* monoclinic ditungsten trinitride (W2N3) in Cm: r2SCAN meta-GGA mean net atomic charge of W from Bader analysis 2.07 e, mean net atomic charge of N from Bader analysis -1.38 e
* B2 cesium iodide: HSE06 hybrid DFT calculated Eg (direct) 5.05 eV, calculated E_gap with SO coupling 4.69 eV, calculated minimum vertical band gap in the presence of SOC 4.69 eV; vs experiment: band gap = 6.2 eV, band gap = 6.2 eV
* Y4PtTe2Se in P2/m: r2SCAN+rVV10 density of states at the Fermi energy including spin-orbit interaction 0.49 per eV per atom
* orthorhombic Li2UCl5 in Pmmn: r2SCAN+U shifted to the HSE06 gap energy at which direct absorption first reaches 1 per micrometre 3.08 eV, calculated absorption onset relative to the band gap 0.02 eV, energy at which direct absorption first reaches 10 per micrometre 3.26 eV, absorption coefficient at 589 nm from direct transitions 0.00 per μm, ideal PCE at 0.5 μm absorber thickness (direct transitions only) 3.2 %
* orthorhombic FeNi5Al2 in Pbam: r2SCAN meta-GGA Vzz at the Fe nucleus -1.92 ×10²¹ V/m², asymmetry parameter η of the Fe EFG tensor 0.44, Vzz at the Al nucleus -0.27 ×10²¹ V/m², asymmetry parameter η of the Al EFG tensor 0.31, abs(CQ) for Al 0.973 MHz, highest nuclear quadrupole resonance frequency of aluminum 0.286 MHz
* KCuCl2F in I4/mcm: r2SCAN meta-GGA electron mass m* in the basal (ab) plane 5.9 mₑ, effective electron mass in the c direction 1.2 mₑ
* C9H9FN2O in P-1: r2SCAN+rVV10 volume 9.0 Å³/atom; vs experiment: volume = 9.83 Å³/atom (296 K, diffraction)
* Sc4Pt2Cu3 in P-3m1: r2SCAN meta-GGA K0 105 GPa
* tetragonal MnPd7Ge2 in I4/mmm: r2SCAN meta-GGA (remark: metallic, and in good metals electrons carry most of the heat) PBEsol Wiedemann-Franz electronic thermal conductivity κel at 300 K 49 W/mK, Pugh ratio (K/G) 3.06, longitudinal elastic wave velocity (vl) 4.76 km s⁻¹, shear-wave speed cs 2.27 km s⁻¹, average speed of sound 2.55 km s⁻¹, Debye temp. 303 K, glass limit of κ_lat 0.82 W/mK
* monoclinic Cu2NpI6 in C2/m, 237Np Mössbauer effect: r2SCAN+rVV10 Np Mössbauer shift δ (w.r.t. NpAl2) 15 mm/s
* orthorhombic Nb3SnH2 in Ama2: r2SCAN meta-GGA DOS(EF) 0.32 per eV per atom
* Ba7Nb3O15 in P1: r2SCAN meta-GGA average Bader volume of Ba 23.6 Å^3, average Bader volume of Nb 9.4 Å^3, average Bader volume of O 14.9 Å^3
* tetragonal LaPd12Bi3 in P4/mmm: r2SCAN meta-GGA orbital-resolved DOS at EF for La 5d (eV⁻¹ per La atom) 0.20, orbital-resolved DOS at EF for La 4f (eV⁻¹ per La atom) 0.028, orbital-resolved DOS at EF for Pd 4d (eV⁻¹ per Pd atom) 0.32, orbital-resolved DOS at EF for Bi 6s (eV⁻¹ per Bi atom) 0.038, orbital-resolved DOS at EF for Bi 6p (eV⁻¹ per Bi atom) 0.70
* Ca2HfIr4Ge3 in P-4m2: r2SCAN meta-GGA unscreened intraband plasma energy 3.06 eV, lowest of the three principal unscreened plasma energies 2.06 eV, position of the lowest plasmon resonance 17.33 eV, solar absorptance of an opaque sample 51 %, luminous transmittance T_lum for a 10 nm thin film 32 %, width of the hyperbolic region 0.00 eV
* cubic K2PrZr(PO4)3 in P2_13: r2SCAN meta-GGA P 3p PDOS per atom integrated over occupied states 1.0, occupied P 3p band centre relative to the VBM -4.70 eV, O 2p PDOS per atom integrated over occupied states 5.0, occupied O 2p band centre relative to the VBM -2.41 eV
* monoclinic Ag2Au8In in C2/m: r2SCAN meta-GGA K0 123 GPa
* tetragonal IrPtGe4 in I4_1/amd: r2SCAN meta-GGA orbital-resolved DOS at EF for Ir 5d (eV⁻¹ per Ir atom) 0.18, orbital-resolved DOS at EF for Pt 5d (eV⁻¹ per Pt atom) 0.10, orbital-resolved DOS at EF for Ge 4s (eV⁻¹ per Ge atom) 0.035, orbital-resolved DOS at EF for Ge 4p (eV⁻¹ per Ge atom) 0.18
* monoclinic BaSn2F10 in C2/c: r2SCAN meta-GGA first-neighbor distance r(Sn–F) 1.93 Å, first-neighbor distance r(Ba–F) 2.70 Å
* β-LiErO2: r2SCAN shifted to the HSE06 gap refractive index nb at 589 nm 1.83, real part of the refractive index at 589 nm with the electric field 50° off the a axis 1.84, refractive index at 589 nm at 21° to the c axis 1.86
* Y6SnGe2Te3 in C2/m: r2SCAN+rVV10 orbital-resolved DOS at EF for Te 5p (eV⁻¹ per Te atom) 0.050
* tetragonal NbVO4 in I4_1/a: r2SCAN+U formation enthalpy -2.75 eV/atom
* orthorhombic Sc4PtAu3 in Pmm2: r2SCAN meta-GGA unscreened intraband plasma energy 3.76 eV, lowest of the three principal unscreened plasma energies 3.13 eV, position of the lowest plasmon resonance 12.18 eV, plasmonic figure of merit −ε′/ε″ at 633 nm 0.47, solar absorptance of an opaque sample 40 %, luminous transmittance T_lum for a 10 nm thin film 38 %
* orthorhombic BaNi(SeO3)2 in Pnma: r2SCAN+U Ba 5p PDOS per atom integrated over occupied states 6.0, occupied Ba 5p band centre relative to the VBM -10.82 eV, Ni 3d PDOS per atom integrated over occupied states 8.2, occupied Ni 3d band centre relative to the VBM -2.34 eV, Se 4p PDOS per atom integrated over occupied states 2.2, occupied Se 4p band centre relative to the VBM -4.95 eV
* orthorhombic SrMgIn in Pnma: r2SCAN meta-GGA real relative permittivity (n² − k²) at 633 nm -8.8, imaginary relative permittivity (2nk) at 633 nm 20